ordered Cs0.5Na0.5CdSb (space group P-3m1, No. 164), Ge_Sb defect, site fraction 1/8
functional: DFT (LDA)
density of states within about 0.4 eV of the Fermi level: 0.300 states/eV per atom

Y2Ni2Sn (space group P4/mbm, No. 127)
functional: WC
theoretical band gap: 0.00 eV

Cs3K2AgSb2 (space group R-3m), (11-20) surface, 9.3 Å film
functional: DFT-HSE06
electron affinity: 2.10 eV

Pt5GaBi (space group P4/mmm, No. 123), Sb_Bi defect, site fraction 1/4
functional: HISS
density of states within about 0.4 eV of the Fermi level: 0.178 states/eV per atom

(110)-oriented Cr5Ir surface (space group P4/mmm, No. 123), film thickness 6.0 Å
functional: SOGGA
density of states within about 0.2 eV of the Fermi level: 1.332 states/eV per atom
largest spin moment on one atom: 0.000 μB

antiperovskite Ba3SnO (space group Pm-3m, No. 221)
functional: DFT-r2SCAN
lattice constant a: 5.464 Å
density: 5.565 g/cm³
mean distance to the nearest neighbour: 2.958 Å
mean distance from Ba to its 2 nearest neighbours: 2.732 Å
observed: a = 5.444 Å (single crystal, 295 K, single-crystal XRD)

Hf3Pd2Al7 (space group C2/m, No. 12), neutral V_Hf defect (16-fold site), 36-atom simulation cell
functional: AM05
density of states within about 0.4 eV of the Fermi level: 0.329 states/eV per atom

AlB2N3 (space group P63mc, No. 186), Si_Al defect, x_Si = 25%
functional: DFT-r2SCAN
net spin moment of the cell: 1 μB
largest spin moment on one atom: 0.149 μB